| Formula | Symmetry | System | Method | Remark | Result | experiment |
|---|---|---|---|---|---|---|
| hexagonal CoFe3Zr2 | P63/mmc | lattice parameters set to Nb2Fe3Co values | N12 | - | electronic density of states near the Fermi level (within about 0.4 eV) 1.181 states/eV per atom; spin polarization around the Fermi energy -1.19 %; largest single-site spin moment (m_max) 0.665 μB | - |
| rhombohedral Co3Mn | R-3m | - | DFT-r2SCAN | - | electronic density of states near the Fermi level (within about 0.4 eV) 0.890 states/eV per atom; spin polarization around the Fermi energy -66.40 %; largest single-site spin moment (m_max) 3.518 μB | Co0.75Mn0.25 (alloy, Fm-3m): ordered moment = 0.6 μB (for Co, average moment) |
| orthorhombic LuSe2 | Pmmn | uniaxial [100] strain of +3% | rev-vdW-DF2 | doubtful: the cells may differ in a second way, such as a distortion that only some of them made, so their differences needn't come from the stated change | electronic density of states near the Fermi level (within about 0.4 eV) 0.070 states/eV per atom | - |
| Cu6S3Se2Te | R3m | - | DFT-r2SCAN | - | electronic density of states near the Fermi level (within about 0.4 eV) 0.752 states/eV per atom | - |
| monoclinic MnGeSe4 | P2/m | opposite spins on successive (010) layers | r2SCAN+rVV10 | - | electronic density of states near the Fermi level (within about 0.4 eV) 0.293 states/eV per atom; largest single-site spin moment (m_max) 3.114 μB | - |
| orthorhombic Ag3TeSe4 | Cmmm | uniaxial strain ∥ [001]: +1%, transverse dimensions constant | DFT-PBEsol | doubtful | electronic density of states near the Fermi level (within about 0.4 eV) 0.438 states/eV per atom | - |
| orthorhombic NiCo10Fe | Pmm2 | under an applied pressure of 20 GPa | DFT-r2SCAN | - | electronic density of states near the Fermi level (within about 0.4 eV) 0.730 states/eV per atom; spin polarization around the Fermi energy -65.53 %; largest single-site spin moment (m_max) 2.590 μB | - |
| Sn4Si3 | R3m | +2% biaxial strain in the (0001) plane | rev-vdW-DF2 | - | electronic density of states near the Fermi level (within about 0.4 eV) 0.101 states/eV per atom | - |
| orthorhombic ordered Al0.5In0.5 | Amm2 | - | DFT-HSE06 | - | electronic density of states near the Fermi level (within about 0.4 eV) 0.410 states/eV per atom | - |
| hexagonal AlPtV | P63/mmc | FM spin arrangement | DFT-r2SCAN | - | electronic density of states near the Fermi level (within about 0.4 eV) 0.815 states/eV per atom; spin polarization around the Fermi energy 53.36 % | - |
| La3TiSb5 | P63/mcm | -2% uniaxial strain along [11-20] | DFT-r2SCAN | doubtful | electronic density of states near the Fermi level (within about 0.4 eV) 0.379 states/eV per atom | - |
| Nb3HfO8 | Pmmm | +2% uniaxial strain along [100], other dimensions held | DFT-r2SCAN | - | electronic density of states near the Fermi level (within about 0.4 eV) 0.473 states/eV per atom; strain energy 5.366 meV per atom; applied uniaxial stress (σ > 0 for tension) 7.257 GPa | - |